Task: estimate the PBEsol result for hexagonal TaTiN₂ in P-6m2 (keeping the HfTaN₂ lattice).
Answer: average nearest-neighbor distance 2.222 angstrom and mean distance d_avg of the 6 nearest atoms from the Ti site 2.223 angstrom

Q: What does LDA give for cubic RuMoWTa in F-43m?
A: The N(E) within ~0.2 eV of EF is 0.777 states/eV per atom and the Fermi velocity averaged over the Fermi surface is 3.974 10⁵ m/s.

Q: What does r²SCAN give for rhombohedral HgBaO₂ in R-3m?
A: The calculated smallest direct gap is 3.079 eV.

Q: What does PBEsol give for CuAu-ordered GaAlAs2 in P-4m2 (remark: without LO-TO splitting)?
A: The highest optical phonon frequency at Γ is 367 cm-1.

Measurements on Cu2Mg (Fd-3m) find a volume of 14.42 Å³/atom (diffraction).
Task: estimate the PBEsol result for C15 Cu₂Mg.
Answer: volume per atom 13.9 A^3/atom

Task: estimate the PBEsol result for calcite-type CdCO₃.
Answer: frequency of the lowest Γ-point optical mode (negative values denote imaginary frequencies) 86.87 cm-1, orientation-averaged phonon thermal conductivity at room temperature 3.968 W/(m K), lattice thermal conductivity in the c direction at room temperature 3.774 W/(m K) and κl,avg (300 K, no isotope scattering) 4.006 W/(m K)

Q: What does HSE06 give for rhombohedral ScLiS₂ in R-3m?
A: The calculated smallest direct gap is 3.665 eV.

Experimentally, In (distorted fcc, I4/mmm) has a density of 7.3 g/cm³.
Q: What does PBEsol give for orthorhombic In in Cmce?
A: The ρ_calc is 6.730 g/cm³, the average nearest-neighbor distance is 2.840 angstrom, the lattice parameter a is 5.165 angstrom, the cell length b is 8.699 angstrom, the unit-cell parameter c is 5.044 angstrom and the mean distance d_avg of the 7 nearest atoms from the In site is 3.051 angstrom.

Q: What does PET-OMAD-S (machine-learned potential) give for cubic BaF2 in Fm-3m (+3% uniaxial strain along [110], other dimensions held)?
A: The energy relative to the unstrained structure is 4.552 meV atom⁻¹ and the stress along the uniaxial loading direction (positive for tension) is 2.384 GPa.

As measured, PtRb2C2 (P-3m1) has a = 5.369, c = 5.224 Å (diffraction).
Task: estimate the PBEsol result for trigonal PtRb₂C₂ in P-3m1.
Answer: ρ_calc 5.035 g/cm³, average nearest-neighbor distance 2.156 angstrom, lattice parameter a 5.350 angstrom, unit-cell parameter c 5.189 angstrom and mean distance d_avg of the 9 nearest atoms from the Rb site 3.372 angstrom

Q: What does r²SCAN give for trigonal Ti₂TaC₃ in P-3m1?
A: The ΔHf is -0.99 eV/atom.

As measured, AgLi (CsCl type, Pm-3m) has a density of 5.99 g/cm³.
Q: What does PBEsol give for tetragonal AgLi in P4/mmm (superlattice with 1/1 periodicity)?
A: The ρ_calc is 6.371 g/cm³, the average nearest-neighbor distance is 2.690 angstrom, the lattice parameter a is 3.052 angstrom, the unit-cell parameter c is 3.213 angstrom, the average nearest-neighbor distance around Li (CN = 12) is 2.811 angstrom and the average nearest-neighbor distance around Ag (CN = 12) is 2.811 angstrom.

Task: estimate the PBEsol result for hcp Cd in P63/mmc (+0.8% uniaxial strain along [0001]) (remark: doubtful; without LO-TO splitting).
Answer: highest optical phonon frequency at Γ 90 cm-1

Task: estimate the PBEsol result for Au2PdSn in P-6m2.
Answer: N(E) within ~0.2 eV of EF 0.469 states/eV per atom and Fermi velocity averaged over the Fermi surface 6.954 10⁵ m/s

Task: estimate the EAM (force field) result for PtCuAl in P3m1 (remark: doubtful: it relaxed to a cell whose proportions differ from the given one's by over 8%; without LO-TO splitting).
Answer: highest optical phonon frequency at Γ 281 cm-1

In experiments on Os2Zr (P63/mmc), the band gap is 0 eV (a metal, no gap).
Q: What does r²SCAN give for hexagonal Os₂Zr in P6₃/mmc?
A: The calculated energy gap is 0.00 eV.

Q: What does LDA give for B2 MgTl in Pm-3m?
A: The N(E) within ~0.4 eV of EF is 0.373 states/eV per atom.

As measured, Ga2PdLi (Fm-3m) has a volume of 13.87 Å³/atom (diffraction).
Task: estimate the PBEsol result for cubic Ga₂PdLi in Fm-3m.
Answer: volume per atom 14.1 A^3/atom

Task: estimate the PBEsol result for orthorhombic InI in Cmcm (external pressure of 1 GPa).
Answer: longest I–X distance (X = first-shell neighbor) 3.345 angstrom and ΔV/V -4.135 %

Task: estimate the PBEsol result for tetragonal AlRhRuTa in P4mm.
Answer: elastic Debye temperature θD 387.8 K

Q: What does revPBE give for rhombohedral MoV₂B₆ in R-3m (remark: doubtful: it includes the strain energy of another functional's geometry)?
A: The alloy formation enthalpy from the P6/mmm parent compounds VB₂ and MoB₂ is -3.371 meV atom⁻¹.

Task: estimate the PBEsol result for NiAs-type NiTe in P63/mmc (remark: doubtful).
Answer: N(E) within ~0.2 eV of EF 0.535 states/eV per atom and direction-averaged Drude plasma frequency 5.964 eV

As measured, Ca (Fm-3m) has a volume of 43.93 Å³/atom (298 K, diffraction).
Task: estimate the MEAM (force field) result for cubic Ca in Im-3m.
Answer: volume per atom 43.0 A^3/atom

Q: What does r²SCAN give for rock-salt ZrC ((001)-plane biaxial strain: -1.5%)?
A: The ρλ figure of merit for c-axis transport is 31.23 10⁻¹⁶ Ω m², the energy relative to the unstrained structure is 10.26 meV atom⁻¹ and the avg. in-plane stress (+ = tension) is -8.698 GPa.